Simulation summary

We ran r2SCAN+rVV10 on Zn8Hg6CuGdSe8S8 (Cm, monoclinic) (remark: the magnetic order is undecided) and found that its largest atomic moment is 6.96 μB, its magnetisation is 0.11 T and its lead of parallel spins over the best other order is 0.0 meV per magnetic atom.

We ran RPBE on the (0001) face of CuIr2Rh2 (P-3m1, trigonal) (slab: large) and found that its adsorption energy of H2O by RPBE is -0.11 eV.

When the (11-20) surface of Ni13Pd3B (R-3m) is calculated with r2SCAN meta-GGA, the surface energy is 2.17 J/m2.

When ordered Mg0.75Zn0.25O (Pmn2_1, orthorhombic) is calculated with HSE06 hybrid DFT, the calculated band gap is 4.52 eV.

We ran r2SCAN meta-GGA on CaCO3 (calcium carbonate) (R3m, rhombohedral) and found that its density is 2.93 g/cm³, its energy above competing phases is 55 meV/atom and its cohesive energy is 6.02 eV/atom. In the lab, CaCO3 (R-3c) shows a cohesive energy of 2850 kJ/mol (standard enthalpy of atomisation). In the lab, CaCO3 (hexagonal) shows a density of 2.71 g/cm³ (single crystal).

When a N atom occupying an O lattice site (NO) in SnSi2O5 (Pnna, orthorhombic) is calculated with r2SCAN, against HSE06's band edges, the defect's donor level, below the conduction-band bottom is 3.28 eV, the defect's acceptor level, above the valence-band top is 1.46 eV and the depth of N's deepest level is 1.46 eV.

We ran r2SCAN+U on Ca2AgCu6Pt7O24 (P-1) and found that its bulk modulus is 206 GPa.

When the (10-12) surface of CrAs (P63/mmc) is calculated with r2SCAN meta-GGA, the surface energy is 1.21 J/m2.

We ran r2SCAN+U+rVV10 on super-tetragonal bismuth iron oxide and found that its volume is 13.1 Å³/atom. When BiFeO3 (R3c) is measured, the volume is 12.48 Å³/atom (diffraction).

When Ta2TiSi6 (P6_222, hexagonal) is calculated with r2SCAN+rVV10, the shear modulus is 154 GPa and the Young's modulus is 362 GPa.

We ran r2SCAN meta-GGA on CaBi6O20P4 (P-1, triclinic) and found that its calculated least direct gap is 4.20 eV.

We ran r2SCAN meta-GGA on AgLu7Ge4O20 (P2_1/c, monoclinic) and found that its density is 7.58 g/cm³ and its cohesive energy is 6.11 eV/atom.

When He in an interstitial position (He_i) in Pt4Pd4KSi8 (P4, tetragonal) is calculated with r2SCAN meta-GGA, the binding energy of one added He atom is -0.17 eV, the volume that one added He atom takes up is 1.3 Å³ and the change of the cell's net moment with one He atom added is 0.00 μB.

When wurtzite MgTe (P63mc) is calculated with r2SCAN meta-GGA, the bulk modulus is 37 GPa.

We ran vdW-DF-cx on Mo3V2Te10 (C2/m, monoclinic) and found that its energy of formation is -0.28 eV/atom.

When ZnHoAsO (R-3m, rhombohedral) is calculated with HSE06 hybrid DFT, the density is 7.72 g/cm³ and the energy above competing phases is 17 meV/atom.